DFT results

Ca2NbO3 (Immm, no. 71) (using the Ca2VO3 cell parameters) was studied in PBEsol (remark: doubtful: a missing or small moment may come from starting with too little spin, or none), where its calculated energy band gap equals 0.00 eV.
NiTe2 (P63/mmc, no. 194) was studied in rVV10, where its calculated energy band gap equals 0.00 eV. Experimentally, NiTe2 (P-3m1) has a band gap of 0 eV (a metal, no gap).
K2SnHfSe4 (P-1, no. 2) was studied in HSE06, where its calculated energy band gap equals 0.00 eV.
TiRuAl2 (F-43m, no. 216) (+0.75% equibiaxial strain in (111)) was studied in HSE06, where its calculated energy band gap equals 0.79 eV.
Zr4SiC5 (R3m, no. 160) was studied in LDA, where its calculated energy band gap equals 0.00 eV.
Within PBEsol, B8 BeSe (6 GPa) is found to have a calculated energy band gap of 0.40 eV. As measured, BeSe (F-43m) at ambient pressure has a band gap of 4.2 eV.
Within LDA, Mo3VS8 (P-6m2, no. 187) (4.5 GPa) is found to have a calculated energy band gap of 0.00 eV.
tetragonal double perovskite Cs2AgAuCl6 (uniaxially strained by +2.4% along [001], zero transverse strain) was studied in B3LYP, where its calculated energy band gap equals 1.59 eV.
Ge3Cl8 (F-43c, no. 219) (2 GPa) was studied in HSE06+D3(BJ), where its calculated energy band gap equals 4.89 eV.
NaSrZrBiO6 (F-43m, no. 216) was studied in WC, where its calculated energy band gap equals 1.06 eV.
CsCuF6 (R-3) (+0.5% biaxial strain in the (10-10) plane) was studied in HSE06, where its calculated energy band gap equals 2.89 eV.
Within PBEsol, KV2Br6 (P-31m, no. 162) (non-spin-polarized) is found to have a calculated energy band gap of 0.00 eV.
Ba2SrAl2SnSe9 (P-3m1, no. 164) was studied in PBEsol, where its calculated energy band gap equals 0.00 eV.
C5As4 (R3c, no. 161) (6 GPa) was studied in LDA, where its calculated energy band gap equals 0.00 eV.
BaCaSi4 (P6/mmm) was studied in HSE06, where its calculated energy band gap equals 0.00 eV.
V2TiZr2N5 (R3m, no. 160) (uniaxially strained by -1.5% along [0001]) was studied in PBEsol, where its calculated energy band gap equals 0.00 eV.
Ga4Te2SeS (Pm, no. 6) (uniaxially strained by +2% along [010]) was studied in TASK (remark: doubtful: the cells may differ in a second way, such as a distortion that only some of them made, so their differences needn't come from the stated change), where its calculated energy band gap equals 1.21 eV.
Within PBEsol, Bi2CN2O2 (P-3m1, no. 164) (using the Y2CN2O2 cell parameters) is found to have a calculated energy band gap of 1.72 eV.
Ta2Cu3 (P4/nmm, no. 129) was studied in PBEsol, where its calculated energy band gap equals 0.00 eV.
Within B1WC, BaBiCuTe3 (Cmcm, no. 63) is found to have a calculated energy band gap of 1.51 eV.
Within GW (G₀W₀@PBEsol), minrecordite CaZnC2O6 is found to have a calculated energy band gap of 6.84 eV.
Within r2SCAN+D3(BJ), Ga5Al3Se7S (P3m1, no. 156) (1 GPa) is found to have a calculated energy band gap of 1.16 eV.
Within B1WC, MgCoAl4O8 (F-43m, no. 216) is found to have a calculated energy band gap of 4.05 eV.
HfSiTe (P4/nmm, no. 129) (using the HfSiSe cell parameters) was studied in HSE06, where its calculated energy band gap equals 0.00 eV.
Within vdW-DF-C09, CdAs2S4 (R-3m) is found to have a calculated energy band gap of 0.68 eV.
NbHfB2 (Amm2, no. 38) was studied in vdW-DF-cx, where its calculated energy band gap equals 0.00 eV.
Within HSE06, CoNiGa2 (P4/mmm) (P4/mmm order with 11% unlike pairs) is found to have a calculated energy band gap of 0.00 eV.
CdPbF6 (R-3, no. 148) (6 GPa) was studied in evGW0@r2SCAN, where its calculated energy band gap equals 5.84 eV.
Pb3WO6 (Fm-3m) (at 1.5 GPa) was studied in HSE03, where its calculated energy band gap equals 0.81 eV.
Within HSE06, In2Al3PAs4 (Imm2, no. 44) (+2% equibiaxial strain in (001)) is found to have a calculated energy band gap of 1.86 eV.
Zn4InGaO7 (P63/mmc) was studied in r2SCAN, where its calculated energy band gap equals 1.51 eV. When Zn4InGaO7 (amorphous) is measured, the optical gap is 2.85 eV (298 K, nominal target composition, film Zn content differs, Tauc plot).
Ca6SO2I6 (P-31m, no. 162) was studied in LDA, where its calculated energy band gap equals 2.07 eV.